Computed values

Task: estimate the evGW0@r2SCAN result for Cu3PS4 [I-42m].
Answer: calculated direct band gap 1.967 eV

Q: What does r2SCAN+D3(BJ) give for the aluminum gallium tin iodide AlGaSnI6 [R3] (+1% [1-100] uniaxial strain)?
A: The calculated direct band gap is 2.499 eV.

Experiment gives AgAlS2 (I-42d) at ambient pressure a band gap of 3.13 eV (single crystal, room-temperature gap).
Q: What does r2SCAN+D3(BJ)-ATM give for AgAlS2 [P-4m2] (at 0.5 GPa)?
A: The calculated direct band gap is 2.154 eV.

Q: What does B1WC give for Ag2CuNbTe4 [P-42m]?
A: The calculated direct band gap is 2.175 eV.

Task: estimate the HSE06+D3 result for BSeCl [Amm2] (+2% [010] uniaxial strain).
Answer: calculated direct band gap 2.965 eV, strain energy 0.234 meV per atom and longitudinal stress in uniaxial tension (+) or compression (−) 0.190 GPa

Task: estimate the DFT-PBEsol result for Be3CdS2Se2 [R3m].
Answer: calculated direct band gap 1.210 eV

Task: estimate the r2SCAN+SOC result for CdZnSeTe [I212121] (at 4 GPa).
Answer: calculated direct band gap 1.104 eV

Q: What does GFN1-xTB (tight binding) give for ordered Ge0.1Si0.9 [Imm2]?
A: The calculated direct band gap is 0.633 eV.

Q: What does DFT-r2SCAN give for the potassium lithium cadmium sulfide KLiCdS2 [P3m1]?
A: The calculated direct band gap is 2.133 eV.

Task: estimate the DFT-HSE06 result for Ga7P5Sb2 [R3m].
Answer: calculated direct band gap 0.532 eV and direction-averaged hole mass m_h (harmonic mean) 0.191 m_e

Q: What does DFT-r2SCAN give for KRbAg2ZrTe4 [P2]?
A: The calculated direct band gap is 1.685 eV.

Experimentally, BeO (P63mc) has a band gap of 10.5 eV (300 K, average over anisotropy).
Task: estimate the DFT-HSE06 result for beta-BeO.
Answer: calculated direct band gap 9.136 eV

Task: estimate the SCAN0 result for the scandium aluminum nitride ScAl2N3 [Imm2].
Answer: calculated direct band gap 4.745 eV

Q: What does DD-r2SCANH give for the calcium magnesium selenide CaMg2Se3 [Immm]?
A: The calculated direct band gap is 3.853 eV.

Task: estimate the HSEsol result for C6N4 [P21/c] (at 1.5 gigapascals).
Answer: calculated direct band gap 2.827 eV

Measurements on Ag2HgSnS4 (wurtzite-stannite, Pmn21) find a band gap of 1.32 eV.
Task: estimate the DFT-HSE06 result for Ag2HgSnS4 [I-42m].
Answer: calculated direct band gap 1.010 eV and direction-averaged hole mass m_h (harmonic mean) 0.323 m_e

Task: estimate the DFT-HSE06 result for the strontium yttrium fluoride SrYF5 [P-1].
Answer: calculated direct band gap 7.845 eV

Q: What does evGW0@PBEsol give for ordered In0.5Al0.5BP2 [Pmm2] (at 2.5 gigapascals)?
A: The calculated direct band gap is 1.093 eV.

Task: estimate the DFT-HSE06 result for Hf3Pt3Ge2C [I-4m2] (on the lattice of Ti3Pt3Ge2C).
Answer: calculated direct band gap 0.867 eV

Q: What does DFT-HSE06 give for ordered MgS0.5Te0.5 [I-42d]?
A: The calculated direct band gap is 3.351 eV.

Q: What does DFT-r2SCAN give for the tantalum iridium germanide TaIrGe [F-43m] ((110) biaxial strain, ε = -1%)?
A: The calculated direct band gap is 1.913 eV.

Q: What does HSE06+D3 give for ordered Hf0.5Zr0.5S2 [P2/m] (-3% [010] uniaxial strain, lateral dimensions fixed)?
A: The calculated direct band gap is 1.509 eV, the strain energy is 10.00 meV per atom and the longitudinal stress in uniaxial tension (+) or compression (−) is -4.601 GPa.

Task: estimate the DFT-HSE06 result for SnGeSSe [R3m] (at 0.5 GPa).
Answer: calculated direct band gap 0.499 eV

Task: estimate the MS1 result for tetragonal KN3.
Answer: calculated direct band gap 4.642 eV